Computed values

Formula, Space group, Case, Functional, Remark, Result, experiment
osmium dioxide (OsO2), #136, P = 2.5 GPa, PBEsol, -, unit-cell parameter a 4.456 Å; unit-cell edge length c 3.189 Å; volumetric mass density 11.66 g cm⁻³; mean nearest-neighbor separation 1.947 Å; distance from osmium to the closest atom in its first coordination shell 1.947 Å; maximum distance from Os to its first-shell neighbors 1.998 Å, "OsO2 (tetragonal, P42/mnm) at ambient pressure: a = 4.51, c = 3.19 Å, density 11.4 g/cm³ (298 K)"
zinc-blende gallium phosphide, #216, P = 1.5 GPa, GW (G0W0 from PBEsol), -, computed Eg (direct) 2.896 eV, "GaP (zincblende, F-43m) at ambient pressure: smallest direct gap 2.8 eV (Γ15v to Γ1c)"
tetragonal lead titanate, #99, (001)-plane biaxial strain: -1%, vdW-DF2, -, computed VBM–CBM gap 1.83 eV, -
C2 Ca1 Cd1 O6, #148, -, PET-OMAD-S (machine-learned potential), -, polycrystalline shear modulus in the Voigt-Reuss-Hill approximation 32.74 GPa; aggregate Young's modulus Y (VRH) 87.58 GPa; stiffness matrix element C11 168.1 GPa; stiffness matrix element C12 81.02 GPa; stiffness matrix element C13 67.97 GPa; stiffness matrix element C33 90.55 GPa, -
Ni1 P4 Si3, #121, (001)-plane biaxial strain: +1%, PBEsol, -, "total energy per atom referenced to zero strain 1.778 meV atom⁻¹; average in-plane normal stress (+ tensile, − compressive) 1.672 GPa", -
tetragonal CsAuCl3 perovskite, #139, -, r2SCAN+D4, -, computed VBM–CBM gap 0.59 eV, -
tantalum carbide (TaC), #189, fixed TaN cell, PBEsol, -, "density of states N(E) averaged over approximately EF ± 0.2 eV 0.645 states/eV per atom; unscreened plasma energy averaged over polarisation directions 3.261 eV; in-plane Drude plasma frequency 3.245 eV; free-carrier plasma energy in the c direction 3.292 eV; bulk resistivity × MFP, directional mean 10.78 10⁻¹⁶ Ω m²; basal-plane resistivity scaling figure of merit (ρ0λ) 11.84 10⁻¹⁶ Ω m²", unstrained TaC (Fm-3m): plasma energy 7.9 eV (fit to optical phase data)
vanadium molybdenum carbide VMoC, #119, -, PBEsol, -, unit-cell parameter a 4.155 Å; unit-cell edge length c 8.064 Å; volumetric mass density 7.582 g cm⁻³; mean nearest-neighbor separation 1.994 Å, -
hexagonal zinc telluride, #186, P = 6 GPa, LDA, doubtful: the result may have an error that comes from the set-up or the analysis, effective mass of electrons 0.13 m_e, ZnTe (F-43m) at ambient pressure: electron mass 0.13 m_e
wurtzite ZnO, P63mc, -, PBEsol, -, polycrystalline shear modulus in the Voigt-Reuss-Hill approximation 39.45 GPa; aggregate Young's modulus Y (VRH) 108.7 GPa; stiffness matrix element C11 203.1 GPa; stiffness matrix element C12 126.7 GPa; stiffness matrix element C13 111.9 GPa, "shear modulus 45.55 GPa (wurtzite, single crystal, 293 K, Hill average from single-crystal constants, ultrasonic pulse), Young's modulus 125 GPa (ceramic, approximate, extrapolated to zero porosity, ultrasonic velocity), C11 209.7 GPa (single crystal), C12 121.1 GPa (zincite, single crystal, 298 K), C13 105.1 GPa (zincite, single crystal, 298 K)"
As2 C1 Ca1, #166, -, r²SCAN, -, V/N 30.1 Å^3/atom, -
In-Cu-Sn compound InCu2Sn, #187, -, PBEsol, -, Debye temperature ΘD from the average sound velocity 256.4 K, -
half-Heusler TiCoSb, F-43m, +1.2% biaxial strain in the (001) plane, LDA, doubtful, effective mass of electrons 2.24 m_e, -
NaCl-type lanthanum monosulfide, -, -, r²SCAN, -, density of states N(E) averaged over approximately EF ± 0.2 eV 0.560 states/eV per atom; average Fermi velocity 7.147 10⁵ m/s; polycrystalline shear modulus in the Voigt-Reuss-Hill approximation 42.46 GPa; aggregate Young's modulus Y (VRH) 109.1 GPa; stiffness matrix element C11 202.3 GPa; stiffness matrix element C12 25.74 GPa, -
L12 TiPd3, Pm-3m, on the lattice of TiZn3, PET-OMat-S (machine-learned potential), without LO-TO splitting, highest-frequency Γ mode without LO–TO splitting 206 cm⁻¹, -
copper scandium oxide (CuScO2), #166, -, PBEsol, -, V/N 10.5 Å^3/atom, "CuScO2 (P63/mmc): volume 12.77 Å³/atom (100 K, diffraction)"
hcp Zn, P63/mmc, -, PBEsol, doubtful; without LO-TO splitting, highest-frequency Γ mode without LO–TO splitting 136 cm⁻¹, "highest zone-centre phonon 4.57 THz (hcp, 80 K, Γ3+ mode)"
C2 P1 Sc2, #139, fixed Sc2BC2 cell, PBEsol, -, "density of states N(E) averaged over approximately EF ± 0.2 eV 0.306 states/eV per atom; unscreened plasma energy averaged over polarisation directions 5.285 eV; in-plane Drude plasma frequency 4.112 eV; free-carrier plasma energy in the c direction 7.070 eV; bulk resistivity × MFP, directional mean 12.19 10⁻¹⁶ Ω m²; basal-plane resistivity scaling figure of merit (ρ0λ) 17.04 10⁻¹⁶ Ω m²", -
Ag-In-Au compound Ag2InAu, #123, -, r²SCAN, -, "volumetric mass density 11.90 g cm⁻³; mean nearest-neighbor separation 2.897 Å; unit-cell parameter a 4.096 Å; unit-cell edge length c 4.386 Å; ⟨dNN⟩ (Au site, 12-fold coordination) 2.966 Å", -
antifluorite Rb2Te, Fm-3m, -, PET-OMAD-S (machine-learned potential), -, Debye temperature ΘD from the average sound velocity 120.7 K, -
InGaP2, P4/mmm, -, PBEsol, doubtful, average Fermi velocity 6.674 10⁵ m/s, -
Ta-Nb compound TaNb, #221, -, PET-OMAD-S (machine-learned potential), -, polycrystalline shear modulus in the Voigt-Reuss-Hill approximation 20.14 GPa; aggregate Young's modulus Y (VRH) 57.98 GPa; ω_max(Γ) of the simulation cell 196.1 cm⁻¹; enthalpy of mixing ΔH_mix with respect to pure Im-3m niobium and Im-3m tantalum 2.625 meV atom⁻¹; Poisson's ratio νH in the Hill approximation 0.440; longitudinal acoustic velocity (polycrystalline average) 3.800 km s⁻¹, -
PdTe2, P-3m1, -4.5% uniaxial strain along [11-20], WC, -, density of states N(E) averaged over approximately EF ± 0.2 eV 0.500 states/eV per atom; average Fermi velocity 6.966 10⁵ m/s; total energy per atom referenced to zero strain 10.14 meV atom⁻¹; uniaxial stress (tension positive) -2.752 GPa, -
dicalcium nitride (Ca2N), #166, P = 3 GPa, r²SCAN, -, basal-plane resistivity scaling figure of merit (ρ0λ) 20.73 10⁻¹⁶ Ω m²; ρ0λ along c 210.2 10⁻¹⁶ Ω m², -
rock-salt zinc sulfide, -, -, r²SCAN, -, heat of formation -0.67 eV/atom, "ZnS (β, F-43m): formation enthalpy -203 kJ/mol"
GaAlP2, P-4m2, -1% biaxial strain in the (001) plane, PBEsol, -, transverse wave speed cT in a polycrystalline solid 3.872 km s⁻¹; Debye temperature ΘD from the average sound velocity 472.2 K, -
B1 Ga1 P2, #160, -, PBEsol, -, hole eff. mass (directional harmonic avg.) 0.260 m_e; polycrystalline shear modulus in the Voigt-Reuss-Hill approximation 80.59 GPa; aggregate Young's modulus Y (VRH) 194.9 GPa; stiffness matrix element C11 212.6 GPa; stiffness matrix element C12 51.94 GPa, -
indium gallium nitride InGaN2, #166, +1% axial strain in the [0001] direction, SevenNet-l3i5 (machine-learned potential), -, V/N 11.5 Å^3/atom, -
barium lead phosphide BaPb2P2, #164, -, LDA, -, stiffness matrix element C44 25.18 GPa; Poisson's ratio νH in the Hill approximation 0.409, -
L12 LuAl3, -, -, optB88-vdW, -, V/N 18.4 Å^3/atom, -
rock-salt sodium bromide, #225, -, GW (G0W0 from LDA), -, computed VBM–CBM gap 6.57 eV, band gap 7.4 eV
CrB-type calcium monosilicide, #63, P = 4 GPa, r²SCAN, doubtful, average Fermi velocity 3.570 10⁵ m/s, -